Computed values

* Ca2MgN2 [Cmc21]: r²SCAN+rVV10 magnetization M 0.00 Bohr magnetons per atom
* CrB-type CaSi: r²SCAN+rVV10 volume 23.5 Å³/atom; vs measured: volume = 24.22 Å³/atom (diffraction)
* orthorhombic VOF [Pmn21]: r²SCAN+U volume 11.0 Å³/atom
* trigonal LaBi2Te3I3 [P31m]: HSE06+D3 calculated minimum direct band gap 2.46 eV, density 6.50 g cm⁻³, E_compound − E_competing phases 119 meV atom⁻¹
* orthorhombic ZrOF2·2H2O [Pnnm]: r²SCAN+rVV10 (remark: without LO-TO splitting) maximum zone-center phonon frequency (no LO-TO splitting) 3397 cm⁻¹
* monoclinic K2Tl2SiTe4 [C2/c]: r²SCAN+rVV10 calculated minimum direct band gap 1.75 eV
* orthorhombic PtSnS [Pca21]: r2SCAN density 9.82 g cm⁻³, E_compound − E_competing phases -106 meV atom⁻¹, cohesive energy per atom 4.63 eV atom⁻¹; vs measured: PtSnS (orthorhombic): density = 10.06 g/cm³ (X-ray density)
* TlCuO [Cmcm]: HSE06 heat of formation -0.44 eV atom⁻¹
* PdBe2 [I4/mmm]: r2SCAN magnetization M 0.00 Bohr magnetons per atom
* CrB-type VB [Cmcm]: r2SCAN ρ_ph(300 K) along the best-conducting direction (r2SCAN) 8.86 uOhm cm, resistivity anisotropy ρ_max/ρ_min (r2SCAN) 1.53, resistivity due to phonon scattering at 77 K, calculated with Ziman's formula 0.36 uOhm cm, r2SCAN relative temperature coefficient of the electron-phonon resistivity, d(ln ρ)/dT, at 300 K 0.49 % per K, r2SCAN Drude scattering time τ at 300 K 28.1 fs, r2SCAN plasma frequency 4.15 eV
* trigonal Li2Ti2CO2 [P-3m1]: r2SCAN volume 9.2 Å³/atom
* trigonal Li2BeSbH [P3m1]: HSE06 heat of formation -0.31 eV atom⁻¹
* rhombohedral KLa5Ti5O18 [R3]: r2SCAN bulk modulus K 170 GPa
* trigonal PbNb2O6 [P-3]: r²SCAN+rVV10 magnetization M 0.00 Bohr magnetons per atom
* Na3Al(PO4)2 [P-4c2]: r2SCAN optical dielectric constant 2.16
* tetragonal BaOs2As2 [I4/mmm]: PBEsol volume 20.9 Å³/atom
* cubic Cu3TaPdTe4 [P-43m], temperature: 300, bands: hse06, carriers: electrons, doping: 19: strained cells' levels (r²SCAN, without spin-orbit coupling) conduction-band deformation potential 2.3 eV
* B1 MgSe: HSE06 calculated energy band gap 2.67 eV; vs measured: MgSe (zincblende, F-43m): band gap = 4.0 eV
* cubic TcPoS [F-43m]: r2SCAN heat of formation -0.51 eV atom⁻¹
* tetragonal Li9Cu5Si5 [I-4]: r²SCAN, for the best-conducting or the mean polarisation energy of the lowest-lying plasmon mode for the most conducting or the mean polarization 2.65 eV
* NaInS2 [R-3m]: HSE06+D3 heat of formation -1.10 eV atom⁻¹
* trigonal BaMg2P2 [P-3m1]: DD-r²SCANH with spin-orbit coupling smallest vertical gap relative to the band gap E_g, both from DD-r2SCANH 0.66 eV
* tetragonal YbCu2Ge2 [I4/mmm]: the free ion's multiplets μ_eff (free f ion, 300 K) 4.5 μB
* trigonal Si35BC35N [P31m]: r2SCAN volume 10.2 Å³/atom